Q: What does DFT-PBEsol give for ordered Sn0.2Ge0.4Si0.4 (space group Cm) (-3% (100) biaxial strain)?
A: The volume per atom is 22.7 A^3/atom.

Task: estimate the PBE+D3(BJ) result for SnCuO2 (space group P4/nmm).
Answer: volume per atom 14.4 A^3/atom

Q: What does MACE-MPA-0 (machine-learned potential) give for ordered Ca2AlTa0.5Nb0.5O6 (space group I4/mmm)?
A: The volume per atom is 12.0 A^3/atom.

Task: estimate the DFT-PBEsol result for ordered Si1.5Ge0.5C (space group P6_3mc).
Answer: volume per atom 12.9 A^3/atom

Task: estimate the DFT-PBE result for Ga3PBi2 (space group Imm2).
Answer: volume per atom 28.7 A^3/atom

Task: estimate the DFT-r2SCAN result for Hf2CoNi2Si4 (space group Imm2) (at 3 GPa).
Answer: volume per atom 14.9 A^3/atom

Q: What does PBE+D3(BJ) give for ordered MoSe1.5Te0.5 (space group P3m1)?
A: The volume per atom is 20.8 A^3/atom.

Task: estimate the DFT-PBE result for ordered Zr0.25Ti0.75N (space group R-3m) (-1.5% (0001) biaxial strain).
Answer: volume per atom 10.0 A^3/atom

Q: What does SevenNet-0 (machine-learned potential) give for AlB2-type titanium diboride (space group P6/mmm)?
A: The volume per atom is 8.6 A^3/atom.
In experiments on it, the volume is 8.55 Å³/atom (diffraction).

Task: estimate the DFT-PBEsol result for WTi2CN2 (space group Imm2).
Answer: volume per atom 9.7 A^3/atom

Q: What does GFN1-xTB (tight binding) give for B2NAs (space group P-3m1) (remark: doubtful: it relaxed to a cell whose proportions differ from the given one's by over 8%)?
A: The volume per atom is 10.6 A^3/atom.

Q: What does DFT-PBE give for zinc blende cadmium telluride (space group F-43m)?
A: The volume per atom is 36.3 A^3/atom.
Measurements on it find a volume of 34.01 Å³/atom (diffraction).

Q: What does SevenNet-0 (machine-learned potential) give for GeO2 (germanium dioxide) (space group Pna2_1)?
A: The volume per atom is 16.3 A^3/atom.
Experimentally, GeO2 (P42/mnm) has a volume of 9.21 Å³/atom (diffraction).

Q: What does PET-OMat-S (machine-learned potential) give for In3Sc2BN6 (space group Cm)?
A: The volume per atom is 13.7 A^3/atom.

Task: estimate the DFT-PBEsol result for TaTi (space group Cmmm) (-0.5% (010) biaxial strain).
Answer: volume per atom 17.0 A^3/atom

Q: What does DFT (LDA) give for Cu2Ag2PF (space group P4mm) (P = 20 GPa)?
A: The volume per atom is 11.9 A^3/atom.

Q: What does SCAN give for tetragonal lead titanate (+1% (001) biaxial strain) (remark: doubtful: it relaxed to a cell whose proportions differ from the given one's by over 8%)?
A: The volume per atom is 12.8 A^3/atom.
When unstrained PbTiO3 (P4mm) is measured, the volume is 12.67 Å³/atom (158 K, diffraction).

Task: estimate the DFT-PBEsol result for ordered AlTe0.25Se0.25S0.5 (space group Fmm2).
Answer: volume per atom 22.6 A^3/atom

Task: estimate the DFT-PBE result for AlIn2As3 (space group P3m1).
Answer: volume per atom 27.5 A^3/atom

Q: What does PET-OMat-S (machine-learned potential) give for SnSrS3 (space group Amm2) (P = 4.5 GPa)?
A: The volume per atom is 23.7 A^3/atom.

Task: estimate the DFT (LDA) result for Si3Ge2Sn (space group P3m1) ([1-100] axis strained uniaxially by +2.25%).
Answer: volume per atom 22.6 A^3/atom

Task: estimate the PET-OMat-S (machine-learned potential) result for HgCd5S5Se (space group P31m).
Answer: volume per atom 26.9 A^3/atom

Task: estimate the DFT (LDA) result for In4Sb3As (space group P-43m).
Answer: volume per atom 32.2 A^3/atom

Task: estimate the DFT-PBEsol result for NiCoB2 (space group Amm2) (-1.5% (001) biaxial strain).
Answer: volume per atom 7.6 A^3/atom

Q: What does DFT (LDA) give for ordered MoS0.5Se1.5 (space group Imm2)?
A: The volume per atom is 19.0 A^3/atom.

Task: estimate the PET-MAD-S 1.6 (machine-learned potential) result for ordered Sn0.5Si0.5O2 (space group P2_1/c) (P = 2 GPa).
Answer: volume per atom 9.7 A^3/atom

Q: What does DFT-PBE give for AlMn8Nb3 (space group P3m1) (-3% (0001) biaxial strain)?
A: The volume per atom is 12.5 A^3/atom.

Q: What does AM05 give for rhombohedral barium titanate (-1% (0001) biaxial strain)?
A: The volume per atom is 12.8 A^3/atom.
In experiments on unstrained BaTiO3 (R3m), the volume is 12.83 Å³/atom (diffraction).

Q: What does MACE-MPA-0 (machine-learned potential) give for ordered HfW0.5Mo1.5N3 (space group P3m1)?
A: The volume per atom is 10.7 A^3/atom.

Task: estimate the DFT-r2SCAN result for AlGa2P3 (space group P3m1) (+2.4% (0001) biaxial strain).
Answer: volume per atom 21.1 A^3/atom

Q: What does DFT (LDA) give for GaAl4Sb5 (space group Imm2)?
A: The volume per atom is 28.3 A^3/atom.

Task: estimate the DFT-r2SCAN result for WRuN (space group P4/nmm).
Answer: volume per atom 11.5 A^3/atom